First-principles data

SevenNet-0 (machine-learned potential) run on wurtzite AlP in P63mc finished: volume = 20.8 Å3/atom
GGA-PBEsol run on Ti6CN5 in P2/m finished: density of states N(E) averaged over approximately E_F ± 0.4 eV = 0.376 states/eV per atom
GGA-PBEsol run on half-Heusler LiZnP finished: electron band mass = 0.31 mₑ
r²SCAN run on InB3Sb4 in Pmm2 finished: density of states N(E) averaged over approximately E_F ± 0.4 eV = 0.139 states/eV per atom
GGA-PBE run on NaBiSSe in Pmn21 finished: unit cell dimension a = 4.307 Å, length of lattice vector b = 12.03 Å, unit-cell parameter c = 3.900 Å, volumetric mass density = 5.637 g/cc, mean nearest-neighbour distance = 2.862 Å, shortest interatomic distance d_min = 2.781 Å
r²SCAN run on Cu3Au-type PtCu3 (111) surface, t_film = 4.3 Å finished: electron work function = 5.11 eV
GGA-PBE run on SrAl2Si2 in P-3m1, Ga substituting for Si, 1 in 12 finished: substitutional energy = 0.42 eV
GGA-PBEsol run on tetragonal Pt2Si, neutral H interstitial (H_i), periodic cell with 24 atoms finished: density of states N(E) averaged over approximately E_F ± 0.4 eV = 0.288 states/eV per atom
r²SCAN run on Fe2Ni3, film with its surfaces parallel to the (100) planes, slab thickness ca. 7 Å, Miller indices {211} referred to the underlying cubic lattice finished: magnetic moment = 1.62 Bohr magnetons per atom
GGA-PBEsol run on In2GaTe2Se in P3m1 finished: density of states N(E) averaged over approximately E_F ± 0.4 eV = 0.409 states/eV per atom
r²SCAN run on AlSb in Cmcm (remark: doubtful: it relaxed to a cell whose proportions differ from the given one's by over 8%) finished: volume = 25.0 Å3/atom [measured: AlSb (F-43m): volume = 28.86 Å³/atom (diffraction)]
GGA-PBEsol run on Y2O3 in R-3c, (0001) surface, 10.1 Å film (remark: doubtful: it includes the strain energy of another functional's geometry) finished: surface energy = 1.49 J/m^2 [measured: Y2O3 (cubic, Ia-3): mean surface energy = 1.66 J/m² (surface enthalpy)]